crystal  space group  case  method  remark  result  measured
tetragonal Ba₂O₆SnTi  P4/mmm  -1.5% biaxial strain in the (110) plane  rigid-ion Morse (force field)  -  volume 13 Å³/atom  -
TaNbS5  Pm  -  PET-OMAD-S (machine-learned potential)  -  formation energy -0.7 eV/atom  -
orthorhombic CoFeNi₂  Pmmm  -  MACE-MPA-0 (machine-learned potential)  not the ground state  bulk modulus 202 GPa  -
ferruccite (sodium tetrafluoroborate)  -  -  GGA-PBE  -  volume 13 Å³/atom  volume = 12.11 Å³/atom (diffraction)
rhombohedral Mo₂O₁₁V₂  R3̄m  -  LDA  -  calculated smallest direct gap 0.623 eV  -
zincblende GeSi  F4̄3m  -0.5% biaxial strain in the (001) plane  LDA  -  volume 21 Å³/atom  -
rhombohedral GeO₆SnZn₂  R3  +1.6% biaxial strain in the (10-10) plane, other dimensions held  GGA-PBEsol  -  calculated band gap 1.1 eV  -
orthorhombic Ba₂F₃N₃Ru₂  Fmm2  +0.8% uniaxial strain along [100]  LDA  -  density of states within about 0.2 eV of the Fermi level 0.197 states/eV per atom  -
tetragonal Ba₃O₉TaTi₂  P4/mmm  -  revPBE  -  density of states within about 0.4 eV of the Fermi level 0.190 states/eV per atom; largest spin moment on one atom 0.188 μB  -
cubic cuprous oxide (Cu₂O)  Pn3̄m  -  HSE  -  calculated band gap 2.0 eV  band gap = 2.2 eV (0 K)
trigonal S₇TeZn₈  P3m1  +1.2% uniaxial strain along [11-20]  MACE-MPA-0 (machine-learned potential)  -  volume 21 Å³/atom  -
monoclinic MgO₂Zn  C2  -  SevenNet-l3i5 (machine-learned potential)  -  volume 10 Å³/atom  -